First-principles data

monoclinic Nb1 S8 Ta1 Ti1 Zr1 [P2/m, #10] by PBE+D3(BJ) => volumetric mass density 4.870 g/cm^3, mean NN distance 2.457 Å, lattice parameter a 5.910 Å, lattice parameter b 3.397 Å, c-axis lattice parameter 11.37 Å, conventional unit-cell parameter β 90.12 °
trigonal Ge2 Pb1 Se3 [P-3m1, #164], +1.6% biaxial strain in the (0001) plane by LDA => cell volume per atom 23.4 Å^3/atom
tetragonal Ge2 La1 Ni2 [I4/mmm, #139] by r²SCAN (remark: doubtful: it includes the strain energy of another functional's geometry) => formation energy from the elements -0.72 eV/atom
rhombohedral Bi1 O3 Ru1 [R3c, #161], +2% biaxial strain in the (0001) plane by GGA-PBEsol => density of states within about 0.2 eV of the Fermi energy 0.631 states/eV per atom, energy relative to the unstrained structure 10.47 meV atom⁻¹, average in-plane stress (σxx + σyy)/2 (tensile > 0) 7.260 GPa
orthorhombic CsAgCl2 by PBE0@PBE => computed VBM–CBM gap 4.65 eV; vs experiment: optical gap 4.17 eV (powder, UV-vis spectrum)
tetragonal Cu1 Ge2 La1 Mn1 [I-4m2, #119] by GGA-PBE => total magnetic moment per atom 0.72 μB per atom
rhombohedral K1 O2 Sc1 [R-3m, #166], -1.5% uniaxial strain along [1-100] by mBJ => computed smallest direct gap 5.636 eV
cubic C1 Fe4 [Pm-3m, #221], spins alternating (111) planes by LDA (remark: doubtful) => cell volume per atom 9.6 Å^3/atom